First-principles data

Q: What does r²SCAN give for Al₂ReW (No. 99)?
A: The bulk modulus B is 220 GPa.

Q: What does PBE give for NiGa (P213)?
A: The bulk modulus B is 143 GPa.

Q: What does r²SCAN give for NaAu3 (P3m1)?
A: The bulk modulus B is 83 GPa.

Task: estimate the r2SCAN+rVV10 result for cubic perovskite Br₃CsSn.
Answer: bulk modulus B 24 GPa

Task: estimate the r²SCAN result for cubic CdO₂.
Answer: bulk modulus B 127 GPa

Q: What does r²SCAN give for LuPO4 (P4/nbm)?
A: The bulk modulus B is 178 GPa.
Measurements on LuPO4 (I41/amd) find a bulk modulus of 169.3 GPa (Hill average of elastic constants measured by Brillouin scattering).

Q: What does PBE give for Cu₂MoTi₅ (No. 139)?
A: The bulk modulus B is 130 GPa.

Q: What does r²SCAN give for MoN₂Ta (No. 194)?
A: The bulk modulus B is 360 GPa.

Task: estimate the r²SCAN result for Ho2ThAsSe2 (Immm).
Answer: bulk modulus B 92 GPa

Q: What does r²SCAN give for Ru₄SnTe₂Zr₃ (No. 156)?
A: The bulk modulus B is 164 GPa.

Task: estimate the r²SCAN result for Th3Os3Ir4B2 (R3m).
Answer: bulk modulus B 234 GPa

Q: What does r²SCAN give for GeNi₂Sn (No. 59)?
A: The bulk modulus B is 138 GPa.

Q: What does r2SCAN+U give for La₂MgMoO₆ (No. 2)?
A: The bulk modulus B is 152 GPa.

Q: What does r²SCAN give for ullmannite-type BiIrSe?
A: The bulk modulus B is 128 GPa.

Q: What does r²SCAN give for CoScSi (No. 62)?
A: The bulk modulus B is 147 GPa.

Q: What does r²SCAN give for CrGeHO₄ (No. 6)?
A: The bulk modulus B is 185 GPa.